rhombohedral Ru3 Sb2 Zr2 (R3m, no. 160), temperature: 300 | Boltzmann equation in PET-OMAD, on a structure that the potential relaxed and DFT didn't | MLIP-BTE fraction of phonon thermal conductivity arising from intermode tunneling at 300 K: 1 % | 4-phonon scattering normalised by total scattering for heat-transporting modes at 300 K (phonon Boltzmann equation, MLFF): 5 % | MLIP-BTE mean free path Λ50 at 50% thermal conductivity accumulation at 300 K: 31.1 nm
rhombohedral Fe1 O3 Rh1 (R-3, no. 148) | r2SCAN+U | minimum VB1–VB2 splitting over states near the VBM: 0.00 eV | hole effective mass in the lightest direction: 5.09 mₑ | mh* along the heaviest direction: 6.58 mₑ | energy separation between the highest and second-highest valence bands at the VBM k-point: 0.05 eV | energy of the lowest opposite-spin conduction state above the conduction band minimum: 0.00 eV | abs(Ev↑ − Ev↓): 0.00 eV
LuNiZnIn4 (P4/mmm) | GGA-PBEsol | enthalpy of formation: -0.3 eV/atom
tetragonal Cu1 F1 P1 Sr1 (P4/nmm, no. 129) | PBEsol, from the Fermi surface | mean intraband plasma frequency: 3.59 eV
trigonal Co1 Cs2 F6 Na1 (P-3m1, no. 164) | r2SCAN+U | V/N: 19 Å3/atom
triclinic Sb1 Te3 Tl3 (P1, no. 1) | r²SCAN | ε_inf: 18.39
B19 MoRh | GGA-PBEsol | ξ0 (clean limit): 344 nm | product λ⟨ω²⟩ of EPC constant and mean square phonon frequency: 237 meV² | relative spread of the superconducting gap Δk across the Fermi surface: 88 % | λL (clean limit): 35 nm | electron-phonon-coupling-weighted log-average phonon energy: 20.5 meV
cubic ordered TlI₀.₇₅Br₀.₂₅ (Pm-3m, no. 221) | HSE06+D3 | enthalpy of formation: -0.7 eV/atom
tetragonal Ba3 N1 Sn1 (P4/mmm, no. 123) | r²SCAN | computed band-gap energy: 0.0 eV
orthorhombic As1 I1 Se1 (P2₁2₁2₁, no. 19) | r2SCAN+rVV10 | V/N: 30 Å3/atom; vs observed: As1 I1 Se1 (P21/c): volume 30.09 Å³/atom (diffraction)
orthorhombic Hf2 O6 Ra1 Sr1 (Cmcm, no. 63) | GGA-PBEsol | net spin moment: 0.0 μB/atom
monoclinic Li1 P2 (C2/m, no. 12) | r²SCAN | V/N: 20 Å3/atom
tetragonal B1 Li1 S2 (I-42d, no. 122) | HSE | computed band-gap energy: 3.4 eV
monoclinic B1 Be2 Cl1 O5 (C2, no. 5) | r2SCAN+rVV10 | V/N: 11 Å3/atom
rhombohedral F3 Mo1 O3 Rb3 (R3, no. 146) | r²SCAN | mass density: 4.00 g/cm3 | E_compound − E_competing phases: -26 meV per atom | atomisation energy per atom: 4.56 eV/atom
CrO3 (P3121) | r2SCAN+rVV10 | V/N: 14 Å3/atom; vs observed: CrO3 (Ama2): volume 14.71 Å³/atom (diffraction)